Benchmark for Hf3PbC2 (P63/mmc)

Lattice constant a: calculated: r2SCAN 3.341 Å | measured: 3.336 Å (polycrystal, Rietveld refinement)
Lattice constant c: calculated: r2SCAN 19.88 Å | measured: 19.766 Å (polycrystal, Rietveld refinement)